IrPTe in Pca21 | HSE06 | calculated smallest direct gap: 2.148 eV
Sb2SeTe2 in P-1, 2D sheet, N = 2 layers | HISS+SOC | calculated smallest direct gap: 0.541 eV; vs observed: bulk Sb2SeTe2 (alloy, R-3m): band gap 0.38 eV (4.2 K, infrared transmission)
LaBiO3 in P2_1/c | HSE06 | calculated smallest direct gap: 2.848 eV
Hg2SeTe in I-42d, (110) surface, film thickness 9.0 Å | HSE06 | calculated smallest direct gap: 1.317 eV
orthorhombic yttrium indate, (100) surface, film thickness 5.8 Å | PBEsol | calculated smallest direct gap: 1.876 eV
Rb2HfCl6 (rubidium hexachlorohafnate), film with its surfaces parallel to the (10-11) planes, ~12 Å slab cut parallel to the {111} planes of the cubic parent structure | HSE06 | calculated smallest direct gap: 5.584 eV
Y3CuO6 in P-1 | r2SCAN | calculated smallest direct gap: 1.319 eV
Zn6S5Se in C2, (100) surface, film thickness 11.5 Å | r2SCAN | calculated smallest direct gap: 2.730 eV
CsAsF4 (cesium tetrafluoroarsenite) in C2 | WC | calculated smallest direct gap: 4.573 eV
In3Ga3STe5 in Cm, sheet, 2 layers | HSE06+D3(BJ) | calculated smallest direct gap: 1.660 eV
Fr5Br2I3 in C2/m, (110) surface, film thickness 15.2 Å | HSE12 | calculated smallest direct gap: 4.534 eV
LaRuAsO in P4/nmm, (100) surface, film thickness 4.1 Å | HSE06 | calculated smallest direct gap: 0.672 eV